First-principles data

Ge2 Ni1 Ru1 [P21/m], biaxially strained by +2.4% in the (001) plane, cell otherwise fixed; rSCAN; electronic density of states near the Fermi level (within about 0.2 eV): 0.362 states/eV per atom; energy difference ΔE with respect to the unstrained lattice: 18.75 meV atom⁻¹; average in-plane stress (tensile positive): 8.358 GPa
ordered Mg0.25Cd0.5Hg0.25Te [Cm]; DFT-PBE; K0: 38 GPa
Pd1 Pt1 Si2 [Pmn21]; DFT-PBE; atomic volume: 15.3 Å³ per atom
TaBiP2O10 [Pm]; DFT-PBE (remark: doubtful); electronic density of states near the Fermi level (within about 0.4 eV): 0.379 states/eV per atom
Ti4Hf2C5 [R-3m]; PET-OMat-S (machine-learned potential); K0: 196 GPa
rock-salt lanthanum arsenide [Fm-3m], under uniaxial strain of +0.5% in the [111] direction; revPBE+D3(BJ); atomic volume: 28.5 Å³ per atom [experimental value: unstrained LaAs (Fm-3m): volume 28.72 Å³/atom (diffraction)]
Ba2MnSnO6 [P-3m1], -0.5% uniaxial strain along [0001]; DFT-PBE; highest spin moment of any atom: 2.757 μ_B; energy difference ΔE with respect to the unstrained lattice: 0.310 meV atom⁻¹; tension-positive uniaxial stress: -1.030 GPa
Ta2O5 (tantalum pentoxide) [I4/mmm], at 1.5 GPa; rSCAN; calculated minimum direct band gap: 2.095 eV [experimental value: Ta2O5 (Amm2) at ambient pressure: band gap 4.0 eV (powder, diffuse reflectance)]
Pb3 Se4 Sn1 [P4/mmm]; DFT-PBE (remark: doubtful); Voigt–Reuss–Hill shear modulus: 25.01 GPa; Hill-averaged Young's modulus: 63.60 GPa; c11: 78.95 GPa; c12: 50.62 GPa; c13: 11.16 GPa; c33: 113.6 GPa
ordered PtSSe0.25Te0.75 [R3m]; PET-MAD-S 1.6 (machine-learned potential); formation energy per atom: -0.45 eV atom⁻¹
SnPbSi2O8 [Pmmm]; DFT-PBE; electron effective mass: 0.22 m_0
Ga2 Li1 Sc2 [P4/mbm], +2.4% (100) biaxial strain; DFT (r2SCAN); atomic volume: 19.7 Å³ per atom